First-principles data

[MACE-MPA-0 (machine-learned potential)] TiZrPb2O6 (Pmm2, #25): cell volume per atom = 14.7 Å^3/atom
[GFN1-xTB (tight binding)] Ge3Si (R3m, #160): cell volume per atom = 23.7 Å^3/atom
[GFN1-xTB (tight binding)] Ga3AlO6 (Cm, #8): cell volume per atom = 11.1 Å^3/atom
[PET-OMat-S (machine-learned potential)] Ni3CoFe4 (P4mm, #99), +2.4% biaxial strain in the (100) plane: cell volume per atom = 11.6 Å^3/atom
[DFT (PBE)] inverse spinel MgGa2O4 (Imma): cell volume per atom = 10.7 Å^3/atom
[SevenNet-l3i5 (machine-learned potential)] Al6As2PSb3 (P31m, #157): cell volume per atom = 26.3 Å^3/atom
[DFT (PBE)] cubic SnSrO3 (Pm-3m, #221): cell volume per atom = 13.8 Å^3/atom; vs experiment: SnSrO3 (Pnma): volume 13.13 Å³/atom (diffraction)
[MACE-MPA-0 (machine-learned potential)] HfAl2CaO6 (R32, #155): cell volume per atom = 10.1 Å^3/atom
[DFT (PBE)] antifluorite Na2S: cell volume per atom = 23.6 Å^3/atom; vs experiment: volume 23.39 Å³/atom (diffraction)
[DFT (PBEsol)] SnZnAg2S4 (I-42m, #121), +2.4% biaxial strain in the (100) plane: cell volume per atom = 22.5 Å^3/atom
[DFT (PBE)] In3Cu7 (C2, #5), +1% uniaxial strain along [010]: cell volume per atom = 15.1 Å^3/atom; vs experiment: unstrained In3Cu7 (P-1): volume 14.67 Å³/atom (diffraction)
[MACE-MPA-0 (machine-learned potential)] perovskite VRbF3: cell volume per atom = 15.6 Å^3/atom; vs experiment: volume 14.63 Å³/atom (diffraction)
[DFT (r2SCAN)] ZnCd2MgS4 (P3m1, #156), +2% uniaxial strain along [1-100]: cell volume per atom = 23.4 Å^3/atom
[DFT (LDA)] WMoReO9 (P3m1, #156): cell volume per atom = 13.0 Å^3/atom
[DFT (LDA)] Cd3Y (Fm-3m, #225), at 1 GPa: cell volume per atom = 20.6 Å^3/atom; vs experiment: Cd3Y (Fm-3m) at ambient pressure: volume 25.45 Å³/atom (diffraction)
[DFT (PBEsol)] Ir3Ta3Ge2Si (P-6, #174): cell volume per atom = 15.2 Å^3/atom
[DFT (PBEsol)] Al3Cu2Ag2 (I4mm, #107): cell volume per atom = 14.4 Å^3/atom
[GFN1-xTB (tight binding)] SnGeSi4N8 (Pm), -1.2% uniaxial strain along [100]: cell volume per atom = 11.7 Å^3/atom
[vdW-DF] C11b NbSi2: cell volume per atom = 15.4 Å^3/atom; vs experiment: NbSi2 (P6222): volume 14.60 Å³/atom (diffraction)
[PET-OMat-S (machine-learned potential)] Al4SbPAs2 (Pm, #6), -1% biaxial strain in the (001) plane: cell volume per atom = 24.0 Å^3/atom
[WC] Zn3BeO4 (I-42m, #121): cell volume per atom = 10.3 Å^3/atom
[DFT (PBEsol)] Nb4CN3 (Imm2, #44): cell volume per atom = 10.8 Å^3/atom
[PET-MAD-S 1.6 (machine-learned potential)] alpha-AlNaH4: cell volume per atom = 11.4 Å^3/atom; vs experiment: volume 11.92 Å³/atom (diffraction)
[DFT (PBEsol)] SnCdCu2O4 (P-3m1, #164), -2% uniaxial strain along [1-100]: cell volume per atom = 14.3 Å^3/atom
[DFT (r2SCAN)] Ba4SbNbS8 (C2/m, #12), +2.4% uniaxial strain along [010]: cell volume per atom = 28.3 Å^3/atom
[GFN1-xTB (tight binding)] Ga2PAs (Cm, #8): cell volume per atom = 23.2 Å^3/atom
[MACE-MPA-0 (machine-learned potential)] Ni2TiHfSi4 (Pm, #6), -2% uniaxial strain along [100]: cell volume per atom = 14.2 Å^3/atom
[PET-OMAD-S (machine-learned potential)] AgCuSn (I4/mmm): cell volume per atom = 17.7 Å^3/atom
[r²SCAN+SOC] Mo3ZrN4 (Cmmm, #65): cell volume per atom = 10.5 Å^3/atom
[rev-vdW-DF2] GeSnSe2 (Pma2, #28): cell volume per atom = 26.0 Å^3/atom
[PET-OMat-S (machine-learned potential)] PtIrGeSi (Pm, #6), -1% biaxial strain in the (010) plane: cell volume per atom = 15.5 Å^3/atom
[DFT (PBEsol)] Co3Fe3Mn2 (Pmm2, #25) (remark: doubtful): cell volume per atom = 10.0 Å^3/atom